rhombohedral Yb2SnF6 in R-3m by r²SCAN => density 6.21 g/cm³, energy above competing phases 90 meV/atom, cohesive energy 4.97 eV/atom, states at Fermi level 1.14 per eV per atom
orthorhombic CsNiO in Cmcm by r²SCAN => largest atomic moment 0.63 μB, magnetisation 0.00 T, lead of parallel spins over the best other order -12 meV per magnetic atom
cubic U4Ru7Ge6 in Im-3m by PBE => density 12.09 g/cm³, energy above competing phases -113 meV/atom, cohesive energy 6.07 eV/atom, states at Fermi level 1.37 per eV per atom
monoclinic Tl2O2F in C2/m by r2SCAN+rVV10 => volume 20 Å³ per atom
tetragonal LaMnSbO in P4/nmm, transition: Néel by r2SCAN+rVV10 fit to orders, mean field => mean-field Néel temperature by the fit to orders 1047 K
CsAlSeI2 in Immm by DD-r2SCANH with spin-orbit coupling => calculated band gap 5.1 eV
orthorhombic Na3PSe2S2 in P21212 by r²SCAN => calculated least direct gap 1.98 eV
La2RhBr2 in R-3m by r2SCAN+D3 => density 5.80 g/cm³, states at Fermi level 0.61 per eV per atom
tetragonal silver indium telluride in I41/amd by r²SCAN => formation energy -0.3 eV per atom; vs lab value: AgInTe2 (I-42d): formation enthalpy -115.1 kJ/mol (powder, 298 K, solid-state EMF at 420-489 K)
Zr3Ni3Sb4 in I-43d by PBE => volume 19 Å³ per atom; vs lab value: volume 18.60 Å³/atom (295 K, diffraction)
triclinic Re3Se4Cl in P-1 by r2SCAN+rVV10 => volume 22 Å³ per atom
tetragonal BeInAlTe4 in I-4 by HSE06 => volume 31 Å³ per atom